First-principles data

## tetragonal ordered Cs0.5K0.5Br (P4/mmm)
DFT-LDA results
remark: doubtful: it includes the strain energy of another functional's geometry
mixing energy relative to KBr and CsBr in the Pm-3m structure: 29.73 meV atom⁻¹

## orthorhombic ordered Hf0.5Ti0.5O2 (Pmc21), point defect N_O (next to 2 Ti), 12.5% N
DFT (PBEsol) results
cell parameter a: 3.876 Å
length of lattice vector b: 9.248 Å
c-axis lattice parameter: 6.263 Å
average distance from the impurity site to the 2 nearest atoms: 1.875 Å
ΔV/V (per-atom volumes): 2.299 %

## half-Heusler PtHfGe (110) surface, 8.6 Å film
DFT (PBEsol) results
work function φ: 4.20 eV

## rhombohedral TaS2 (R-3m), two-dimensional (2D) nanosheet, 1 layer
rev-vdW-DF2 results
electronic density of states near the Fermi level (within about 0.2 eV): 0.487 states/eV per atom

## Si3H, sheet
vdW-DF2 results
calculated max. energy gap near EF: 1.183 eV
calculated gap between the highest occupied and lowest unoccupied levels: 1.183 eV

## BaSr3Sn4O12 (P-42m)
rigid-ion Morse (force field) results
largest normal-mode wavenumber at the simulation cell's Brillouin-zone center: 863.4 cm-1

## rock-salt AgBr (Fm-3m)
vdW-DF-cx results
calculated Eg: 0.89 eV
measured: band gap = 2.69 eV

## hexagonal Pt2Si3 (P63/mmc)
DFT (PBE) results
electronic density of states near the Fermi level (within about 0.2 eV): 0.292 states/eV per atom

## trigonal AlGa5N6 (P3m1), point defect P_N (site 1 of 6), 1 in 24
DFT (PBEsol) results
substitutional energy: 2.75 eV

## tetragonal CuNiCo (100) surface (I4mm), 4.9 Å film
DFT (PBE) results
electronic density of states near the Fermi level (within about 0.2 eV): 1.274 states/eV per atom
spin polarisation in the vicinity of the Fermi level: -70.76 %
largest atomic spin magnetic moment: 1.891 μ_B

## TiSnSe4 (Imma), (110) surface, 5.2 Å film
DFT (PBEsol) results
electron affinity (EA): 5.16 eV

## trigonal ordered In0.75Al0.25P0.25As0.75 (P3m1), neutral point defect V_In (site 1 of 3), 32-atom cell
PBE+D3 results
largest atomic spin magnetic moment: 0.251 μ_B

## LiSi2N3 (Cmc21), (110) surface, 13.7 Å film
r2SCAN meta-GGA results
remark: doubtful: it includes the strain energy of another functional's geometry
specific surface energy: 1.91 J/m²

## orthorhombic Ti2Zr3HfN6 (Amm2), point defect O_N (site 5 of 6), 8.33% O
r2SCAN meta-GGA results
cell parameter a: 4.483 Å
length of lattice vector b: 4.479 Å
c-axis lattice parameter: 13.49 Å
average distance from the impurity site to the 6 nearest atoms: 2.327 Å
ΔV/V (per-atom volumes): 0.150 %

## orthorhombic BAl2As2Sb (100) surface (Imm2), 7.8 Å film
TPSS results
electron affinity (EA): 4.50 eV

## tetragonal SnAlN2Br (100) surface (I-4m2), 3.7 Å film
DFT (PBEsol) results
specific surface energy: 0.37 J/m²

## orthorhombic Ag2GeO3 (100) surface (Pmmn), 6.1 Å film
DFT (PBEsol) results
specific surface energy: 0.62 J/m²

## rhombohedral ordered HfNCl0.5Br0.5 (R3m), neutral point defect V_N (site 2 of 2), 24-atom cell, from the pure elements
vdW-DF-C09 results
remark: doubtful: it includes the strain energy of another functional's geometry
energy of formation: 4.28 eV

## rhombohedral Cd4Sc4In4O15N (R3m)
DFT (PBEsol) results
calculated max. energy gap near EF: 0.668 eV
calculated gap between the highest occupied and lowest unoccupied levels: 0.668 eV

## LiIO3 (P63), neutral Li vacancy, 30-atom cell
DFT (PBE) results
average outward relaxation of the first-neighbor shell around the defect: 0.149 Å
maximum change in position of a host atom: 0.532 Å

## PbSnTe2 (P4/mmm), (110) surface, 9.6 Å film
DFT-LDA results
electron affinity (EA): 4.13 eV

## tetragonal Zn2CuMn (P4/mmm)
SevenNet-l3i5 (machine-learned potential) results
remark: without LO-TO splitting
highest optical phonon frequency at Γ: 240 cm-1

## rutile SnO2 (001) surface, 4.8 Å film
vdW-DF-cx results
electron affinity (EA): 5.71 eV
measured: SnO2 (P42/mnm): electron affinity = 4.5 eV

## InGaAl2P3As (Pmm2)
HSE06@PBE results
calculated Eg: 2.08 eV

## kesterite-type SnZnCu2S4, point defect Ga_Sn, 1 in 4
DFT (PBE) results
cell parameter a: 5.435 Å
c-axis lattice parameter: 10.93 Å
average distance from the impurity site to the 4 nearest atoms: 2.344 Å
ΔV/V (per-atom volumes): -1.586 %

## trigonal PtSnS2Se2 (P3m1), point defect Cl_S (site 2 of 2), 1 in 8
BLYP results
remark: doubtful
net μ_spin per cell: 0.123 μ_B
largest atomic spin magnetic moment: 0.011 μ_B

## ordered InTe0.5Se0.5, two-dimensional (2D) nanosheet
HSE03 results
electron affinity (EA): 3.65 eV

## GaSe (P-6m2), sheet, 1 layer
HSE06@PBE results
VBM depth below vacuum: 6.30 eV
measured: GaSe (P-6m2): ionisation energy = 5.4 eV (ultraviolet photoemission in ultrahigh vacuum)

## rhombohedral ordered Hf0.5Zr0.5C (R-3m), point defect B_C, 1 in 14
DFT (PBE) results
remark: doubtful: it includes the strain energy of another functional's geometry
substitutional energy: 1.16 eV

## SbTe (P-3m1), (10-10) surface, 12.4 Å film
DFT (PBEsol) results
work function φ: 4.13 eV

## MgZnTe2 (R3m), Al substituting for Zn (site 1 of 2), 1 in 8
DFT (PBEsol) results
substitutional energy: 1.04 eV

## B1 KH (001) surface, 11.2 Å film
DFT (PBEsol) results
VBM depth below vacuum: 3.82 eV